Calculated properties

| Compound | Space group | System | measured | Functional | Volume per atom [Å³/atom] |
|---|---|---|---|---|---|
| half-Heusler VFeSb | - | uniaxially strained by +1% along [001] | - | PBEsol | 15.7 |
| MgO | Fm-3m | - | volume 9.34 Å³/atom (diffraction) | PBEsol | 9.4 |
| RuLiZn2 | P4/mmm, No. 123 | - | - | MACE-MPA-0 (machine-learned potential) | 13.7 |
| B1 ZnO | - | uniaxially strained by +0.75% along [001] | unstrained ZnO (P63mc): volume 11.90 Å³/atom (298 K, diffraction) | PET-MAD-S 1.6 (machine-learned potential) | 9.7 |
| TiGe | P4/mmm, No. 123 | - | - | OFR2 | 15.5 |
| Sc2IrAg | Fm-3m | - | - | PET-OMat-S (machine-learned potential) | 18.3 |
| Fr2K3I2Br3 | C2/m, No. 12 | - | - | HSE06 | 47.6 |
| C5Sb4 | R3c, No. 161 | - | - | r2SCAN+D3(BJ) | 17.4 |
| Hf2PtSi2 | Immm, No. 71 | - | - | r2SCAN+rVV10 | 16.3 |
| CdZn2Te3 | C2221, No. 20 | - | - | PET-OMat-S (machine-learned potential) | 31.7 |
| AgAlS2 | P63/mmc | - | AgAlS2 (P3m1): volume 18.14 Å³/atom (diffraction) | PET-OMat-S (machine-learned potential) | 20.1 |
| Au4Mg3In5 | P-43m | - | - | PET-OMat-S (machine-learned potential) | 23.5 |
| Ba2As2O7 | Imma, No. 74 | - | - | PBEsol | 13.1 |
| Ca3AlO | Pm-3m, No. 221 | - | - | SOGGA | 21.9 |
| InGa2NAs2 | Imm2, No. 44 | - | - | r2SCAN | 20.0 |
| Hg5BeSe2Te4 | P3m1, No. 156 | - | - | r2SCAN | 31.3 |
| Si5C | P3m1, No. 156 | at 6 GPa | - | HSEsol | 15.7 |
| MgZnO2 | P-3m1, No. 164 | at 20 GPa | - | PET-OMat-S+D3(BJ) (machine-learned potential) | 8.8 |
| CdInPS | R3m, No. 160 | uniaxially strained by +2.4% along [0001] | - | r2SCAN | 25.9 |
| CaPtSi3 | I4mm | - | - | r2SCAN+SOC | 17.5 |
| Mg2Pb2SSe3 | P3m1, No. 156 | - | - | vdW-DF-cx | 31.9 |
| MgCN2 | C2/m | - | - | PET-OMAD-S (machine-learned potential) | 10.8 |
| BaSrCdF6 | Imm2, No. 44 | - | - | vdW-DF2 | 17.4 |
| Hg2Mg2Se3Te | P-4m2, No. 115 | - | - | PET-OMat-S (machine-learned potential) | 30.2 |